## WRu [P4/mmm]
PET-MAD-S 1.6 (machine-learned potential) results
volume: 15 Å³ per atom

## Sr$_{2}$CaV$_{2}$O$_{6}$ [Imm2]
PBE+U results
volume: 14 Å³ per atom

## PbC3 [P-4m2]
GGA-PBE results
volume: 12 Å³ per atom

## MgZnO$_{2}$ [R$\bar{3}$m]
GGA-PBEsol results
volume: 10 Å³ per atom

## Mg$_{2}$ZnO$_{3}$ [P$\bar{3}$m1], +1.6% [0001] uniaxial strain
PET-OMat-S+D3(BJ) (machine-learned potential) results
volume: 10 Å³ per atom

## cubic perovskite caesium germanium bromide
DFT-LDA results
volume: 32 Å³ per atom

## WTaS4 [P-3m1]
DFT-LDA results
volume: 18 Å³ per atom

## ReCoGe$_{2}$ [P2$_{1}$]
GGA-PBEsol results
volume: 14 Å³ per atom

## Tm-Fe-Ni compound TmFe2Ni [P63/mmc]
GGA-PBE results
volume: 15 Å³ per atom

## TiFeCoNi [Pmm2]
MACE-MPA-0 (machine-learned potential) results
volume: 12 Å³ per atom

## B1 indium(III) nitride
GGA-PBE results
volume: 13 Å³ per atom
measured: InN (P63mc): volume 15.39 Å³/atom (diffraction)

## D022 tantalum trialuminide
MACE-MPA-0 (machine-learned potential) results
volume: 15 Å³ per atom
measured: volume 15.75 Å³/atom (293 K, diffraction)

## 10H-ZnS [P63mc], +3% biaxial strain in the (10-10) plane
SevenNet-0 (machine-learned potential) results
volume: 21 Å³ per atom
measured: unstrained ZnS (10-layer polytype, P63mc): volume 19.76 Å³/atom (diffraction)

## Co$_{3}$NiSi$_{8}$ [Cmmm], -1% [010] uniaxial strain
GFN1-xTB (tight binding) results
volume: 14 Å³ per atom

## Ba2ZrTiSe6 [Pmm2], at 3 GPa
GGA-PBE results
volume: 27 Å³ per atom

## Ta$_{4}$WC$_{5}$ [R$\bar{3}$m]
MACE-MPA-0 (machine-learned potential) results
volume: 11 Å³ per atom